Calculated properties

| crystal | space group | case | theory | volume [Å³ per atom] | expt. |
|---|---|---|---|---|---|
| double perovskite Sr$_2$CoTeO$_6$ | - | - | r²SCAN+U | 13 | - |
| Ca4IrO6 | R-3c | - | DFT (r2SCAN) | 13 | volume 12.59 Å³/atom (293 K, diffraction) |
| Pr$_{24}$Mg$_7$Ir | P4/mmm | - | DFT (r2SCAN) | 32 | - |
| Y$_{31}$NbAg$_{32}$ | Im$\bar{3}$m | non-spin-polarized | DFT (r2SCAN) | 24 | - |
| Ba$_5$Bi$_5$O$_{13}$ | C2 | - | r²SCAN+rVV10 | 18 | - |
| CaGe$_2$O$_5$ | P$\bar{1}$ | - | DFT (r2SCAN) | 11 | volume 11.35 Å³/atom (diffraction) |
| Al$_2$CTe | I$\bar{4}$2d | - | DFT (r2SCAN) | 19 | - |
| CdBe$_2$Se$_3$ | Cmc2$_1$ | - | DFT (r2SCAN) | 20 | - |
| In8Al(AsF6)7F6 | R-3 | - | DFT (r2SCAN) | 15 | - |
| V$_2$InC | P6$_3$/mmc | - | DFT (r2SCAN) | 13 | - |
| Sc$_5$ZrN$_4$ | C2/m | - | DFT (r2SCAN) | 14 | - |
| Ag$_2$In$_2$TeSe$_3$ | C2 | - | HSE06+D3 | 28 | - |
| Pb$_8$In$_{15}$SbO$_{40}$ | Cm | - | DFT (r2SCAN) | 15 | - |
| Pb2Zr3S8 | C2/m | - | DFT (r2SCAN) | 26 | - |
| ZnInGaO$_4$ (indium gallium zinc oxide) | P2$_1$/m | - | r²SCAN+rVV10 | 12 | - |
| ordered ZrSn$_{0.5}$Si$_{1.5}$ | C222$_1$ | - | DFT (r2SCAN) | 18 | - |
| AsSe$_2$ | C2/m | - | rev-vdW-DF2 | 25 | - |
| Sc$_2$PdIn | Fm$\bar{3}$m | - | DFT (r2SCAN) | 20 | - |
| CaZrMn4Si4 | P4/mmm | - | DFT (r2SCAN) | 15 | - |
| FeAl15Sn8O32 | P1 | - | DFT (r2SCAN) | 14 | - |
| LiB$_6$C | Amm2 | - | r²SCAN+rVV10 | 7 | - |
| La4Si3 | I-43d | - | r²SCAN+rVV10 | 29 | - |
| Ac$_3$AlSe$_6$ | Cmc2$_1$ | - | r²SCAN+rVV10 | 32 | - |
| Pb$_4$GeTe$_5$ | R$\bar{3}$m | - | r²SCAN+rVV10 | 33 | - |
| ScOsP | Ima2 | - | DFT (r2SCAN) | 15 | - |
| Sr$_2$PtZn$_3$ | Fmmm | - | DFT (r2SCAN) | 24 | - |
| YbPdH$_3$ | Pm$\bar{3}$m | - | DFT (r2SCAN) | 10 | - |
| PrCoSb$_2$ | P4/nmm | - | DFT (r2SCAN) | 24 | - |
| C$_6$H$_{18}$B$_{10}$O$_2$ | P$\bar{1}$ | - | r²SCAN+rVV10 | 8 | volume 9.27 Å³/atom (293 K, diffraction) |
| Cu$_{16}$Zn$_7$NiSn$_8$Se$_{24}$S$_8$ | P1 | - | DFT (r2SCAN) | 22 | - |
| TiAl3-type Pd$_3$Tl | I4/mmm | - | DFT (r2SCAN) | 17 | volume 16.11 Å³/atom (diffraction) |
| Mg$_2$MnGa$_3$ | Cmcm | - | DFT (r2SCAN) | 17 | - |